InGa₂Sb₃ (indium gallium antimonide) (#8), (010) facet, 20.2 Å thick layer / r2SCAN / ionization potential 4.67 eV
ordered AlSe₀.₅S₀.₅ (#186), 2D slab, 1-layer-thick film / r²SCAN+rVV10 / ionization potential 6.31 eV
double perovskite Cs₂AgInF₆ (#225), (110) facet, 12.7 Å thick layer / PBE+D3 / ionization potential 5.79 eV
Ge-I, (311) facet, H-capped slab of thickness 3.5 Å / PBE / ionization potential 5.51 eV
Cd₃SSe₂ (#119), (100) facet, 8.6 Å thick layer / PBEsol / ionization potential 5.78 eV
ordered Sn₀.₅Ge₀.₅O₂ (#31), (100) facet, 9.3 Å thick layer / PBEsol+D3(BJ) / ionization potential 6.50 eV
Cd₂Hg₃Se₂Te₃ (#44), (100) facet, 9.0 Å thick layer / PBEsol / ionization potential 5.08 eV
ordered HgS₀.₅Se₀.₅ (#156), (112̄0) facet, 8.5 Å thick layer / HSEsol / ionization potential 6.16 eV
columbite TiO₂, (100) facet, 6.8 Å thick layer / r2SCAN / ionization potential 8.14 eV [measured: TiO2 (anatase, I41/amd): ionisation energy 7.3 eV (valence band maximum relative to vacuum)]
LiCaAlF₆ (lithium calcium aluminum fluoride) (#149), (112̄0) facet, 10.0 Å thick layer / LDA / ionization potential 8.83 eV
Ga₃PAsSb (#156), (112̄0) facet, 4.0 Å thick layer / LDA / ionization potential 5.36 eV
Al₃PAs₂ (#156), (112̄0) facet, 9.9 Å thick layer / rev-vdW-DF2 / ionization potential 5.59 eV
BN (P-6m2), sheet, 3 layers / r2SCAN / ionization potential 6.03 eV
InGaBP₃ (#156), (112̄0) facet, 7.5 Å thick layer / PBEsol / ionization potential 5.14 eV
WS₂ (tungsten sulfide) (#194), 2D slab, 2 layers thick / PBE0@PBE / ionization potential 5.86 eV [measured: WS2 (R3m): ionisation energy 5.74 eV (film, 1 layer)]
9R-ZnS (R3m), (11-20) surface, 3.8 Å film / r2SCAN / ionization potential 6.50 eV [measured: ZnS (phase not stated): ionisation energy 7.5 eV (photothreshold)]
Ga3Te2Se (C2/m), sheet, 1 layer / MS2 / ionization potential 5.32 eV
InGaO3 (R-3), (0001) surface, 18.8 Å film / PW91 / ionization potential 6.30 eV
BiSbSeTe₂ (#12), 2D slab, 3 layers thick / r²SCAN+rVV10 / ionization potential 4.95 eV
Sc₂F₃Br₃ (#146), 2D slab, 3 layers thick / PBE+D3(BJ) (remark: doubtful) / ionization potential 4.79 eV
ordered Mg₀.₂₅Zn₀.₇₅S (#31), (100) facet, 5.7 Å thick layer / PBE+D3(BJ) / ionization potential 6.02 eV
fluorite-type SrF₂, (311) facet, 13.9 Å thick layer / PBEsol (remark: doubtful: the cell's symmetry or starting geometry may have kept it from a lower structure) / ionization potential 6.80 eV [measured: SrF2 (Fm-3m): ionisation energy 10.96 eV (printed as work function, counted from valence band top)]
trirutile-type MgTa₂O₆, (100) facet, 4.7 Å thick layer / PBEsol / ionization potential 8.07 eV
In₂GaAlP₄ (indium gallium aluminum phosphide) (#8), (010) facet, 8.0 Å thick layer / PBEsol / ionization potential 5.42 eV